Simulation summary

tetragonal BaMoO$_{4}$ by r2SCAN+D4 -> G$_{iso}$ 26.3 GPa, orientation-averaged Young's modulus 69.5 GPa, polycrystalline Poisson's ratio ν 0.323, elastic constant C$_{11}$ 100 GPa, elastic constant C$_{12}$ 59.0 GPa, elastic constant C$_{13}$ 46.5 GPa
tetragonal WSi$_{2}$ (I4/mmm) by PBE+D3 -> lattice parameter a 3.193 Å, unit cell dimension c 7.797 Å; vs experimental value: a = 3.212, c = 7.835 Å (MoSi2 type)
Na$_{2}$ZnSn$_{2}$S$_{6}$ (Fdd2) by rev-vdW-DF2 -> lattice parameter a 13.057 Å, length of lattice vector b 23.579 Å, unit cell dimension c 7.265 Å; vs experimental value: a = 12.951, b = 23.58, c = 7.285 Å (293 K, diffraction, on the paper's own axes)
K$_{3}$SmGa$_{3}$B$_{12}$S$_{12}$I (P6$_{3}$22) by r2SCAN+D3 (remark: 4f levels left out) -> calculated E$_{g}$^dir 2.78 eV; vs experimental value: optical gap 2.35 eV (diffuse reflectance)
YAuGe (P6$_{3}$mc) by revTPSS -> volume 20 Å^3/atom; vs experimental value: volume 20.52 Å³/atom (diffraction)
Bi$_{3}$O$_{4}$Cl (C2/c), geometry optimized with r2SCAN by G0W0 and the Wannier-Mott model, for the lowest exciton, which may be dark or indirect (remark: with the binding by the Wannier–Mott model) -> calculated optical energy gap 3.86 eV; vs experimental value: optical gap 2.79 eV (powder, indirect)
tetragonal MgF$_{2}$ by r2SCAN0 -> low-frequency dielectric constant 5; vs experimental value: static permittivity 5.5
rocksalt LiCl by r2SCAN+D4 -> zone-center TO phonon frequency 200 cm-1; vs experimental value: zone-centre TO phonon 191 cm⁻¹ (table mostly at 300 K)
A15 Mo$_{3}$Al by LAK -> lattice parameter a 5.001 Å; vs experimental value: a = 4.95 Å (A15)
β-MnB by r²SCAN -> lattice parameter a 5.487 Å, length of lattice vector b 2.958 Å, unit cell dimension c 4.109 Å; vs experimental value: a = 5.563, b = 2.977, c = 4.147 Å (300 K, diffraction, on the paper's own axes)
beta-Ag$_{2}$MoO$_{4}$ by r2SCANh -> lattice parameter a 9.300 Å; vs experimental value: a = 9.28 Å (H1_1 (spinel type), diffraction)
CuP2 (P21/c) by revPBE+D3 -> volume 15 Å^3/atom; vs experimental value: volume 16.14 Å³/atom (diffraction)
Ba$_{2}$BiInS$_{5}$ (Cmc2$_{1}$), structure from r2SCAN with the rVV10 vdW correction by r2SCAN0 -> calculated E$_{g}$^dir 3.66 eV
geikielite (MgTiO$_{3}$) (R$\bar{3}$) by GGA-PBEsol -> bulk modulus B$_{0}$ 172 GPa; vs experimental value: bulk modulus 161 GPa (single crystal, high-pressure single-crystal X-ray diffraction)
hexagonal Mn5Si3 (P63/mcm) by PET-OMATPES (a learned potential that was trained on r2SCAN), at its own relaxed structure and not DFT's -> volume 13 Å^3/atom; vs experimental value: volume 12.44 Å³/atom (diffraction)
ilmenite NiTiO3 (R-3) by PBE0 -> highest Γ-point phonon frequency including LO-TO splitting 796 cm-1